## Li₇Ge₂ (space group Cmmm), using the Li₇Sn₂ cell parameters
PBE results
elastic-constant Debye temperature TD: 341.9 K

## Ti₂SnBaO₆ (space group Pmm2)
PBEsol results
elastic-constant Debye temperature TD: 407.5 K

## HfCrCN (space group Cm)
MACE-MPA-0 (machine-learned potential) results
elastic-constant Debye temperature TD: 519.8 K

## RbKH₂ (space group P4/mmm)
PBE results
elastic-constant Debye temperature TD: 216.9 K

## NbP (space group Fm-3m)
PET-OMAD-S (machine-learned potential) results
elastic-constant Debye temperature TD: 372.5 K

## TaNb₂TiC₄ (space group P2/m)
PBEsol results
elastic-constant Debye temperature TD: 736.9 K

## TiHfSiGe (space group Pmma)
PBE results
elastic-constant Debye temperature TD: 277.2 K

## TiBaO₂S (space group P4/mmm)
PBE+U results
elastic-constant Debye temperature TD: 478.6 K

## AlInP₂ (space group P-6m2)
PBEsol results
elastic-constant Debye temperature TD: 246.5 K

## fcc cobalt
PBEsol results
elastic-constant Debye temperature TD: 537.6 K
experiment: Debye temperature = 410 K (cubic)

## scandium aluminate (space group R3c)
PBE results
elastic-constant Debye temperature TD: 764.7 K

## cubic perovskite barium zirconate
PBEsol results
elastic-constant Debye temperature TD: 534.6 K
experiment: Debye temperature = 544 K (from elastic constants, ultrasonic pulse echo)

## SiSn (space group Imm2)
PBE results
elastic-constant Debye temperature TD: 278.1 K

## β-silicon nitride
PBEsol results
elastic-constant Debye temperature TD: 924.6 K
experiment: Si3N4 (amorphous): Debye temperature = 985 K

## LiFeSnO4 (space group I-4m2)
SevenNet-0 (machine-learned potential) results
elastic-constant Debye temperature TD: 395.1 K

## moncheite (platinum ditelluride)
PBE+D3(BJ) results
elastic-constant Debye temperature TD: 229.8 K

## ErCu₂Y (space group Fm-3m)
r2SCAN results
elastic-constant Debye temperature TD: 266.1 K

## CdPd (space group P-6m2), using the AgCd cell parameters
PBE results
elastic-constant Debye temperature TD: 186.0 K

## YDy (space group R-3m)
PET-OMat-S (machine-learned potential) results
elastic-constant Debye temperature TD: 171.7 K

## Cr₄CN₃ (space group Pm-3m)
PBEsol results
remark: not the ground state
elastic-constant Debye temperature TD: 742.0 K

## SnCaS₂ (space group Cmmm)
PET-OMat-S (machine-learned potential) results
elastic-constant Debye temperature TD: 323.8 K

## Sn₃Ti₂O₁₀ (space group P4₂/mnm)
MACE-MPA-0 (machine-learned potential) results
elastic-constant Debye temperature TD: 574.0 K

## ZnSnTeSe (space group R3m)
PBE results
elastic-constant Debye temperature TD: 195.1 K

## zinc tetraphosphide (space group P2₁/c)
r2SCAN results
elastic-constant Debye temperature TD: 432.0 K

## CuPt-ordered GaInP₂ (space group R3m)
r2SCAN results
elastic-constant Debye temperature TD: 361.6 K

## InCu₂ScO₄ (space group P-3m1)
r2SCAN results
elastic-constant Debye temperature TD: 402.2 K

## Al₂PAs (space group Pmn2₁)
PET-OMat-S (machine-learned potential) results
elastic-constant Debye temperature TD: 444.8 K

## SnSi₅N₈ (space group R-3m)
PBEsol results
elastic-constant Debye temperature TD: 1040 K

## GaInCu₂O₄ (space group P2/m)
PBEsol results
elastic-constant Debye temperature TD: 395.8 K

## Ge₃Sn (space group P-4m2)
PBE results
elastic-constant Debye temperature TD: 281.4 K

## Ba2AlTaO6 (space group Fm-3m)
PBEsol results
elastic-constant Debye temperature TD: 530.4 K

## Ga₃InN₄ (space group Cm)
MACE-MPA-0 (machine-learned potential) results
elastic-constant Debye temperature TD: 520.8 K